Benchmark for NaY3SiS7 (P63)

Volume
- calculated, r2SCAN+rVV10: 20.22 Å³/atom
- calculated, r2SCANh: 20.42 Å³/atom
- calculated, r2SCAN: 20.49 Å³/atom
- experiment: 19.64 Å³/atom (diffraction)

Lattice constant a
- calculated, HSE06: 9.934 Å
- experiment: 9.766 Å (diffraction)

Density
- calculated, r2SCAN: 3.66 g/cm³
- calculated, r2SCANh: 3.67 g/cm³
- calculated, r2SCAN+rVV10: 3.71 g/cm³
- experiment: 3.821 g/cm³ (hexagonal, single crystal, X-ray density)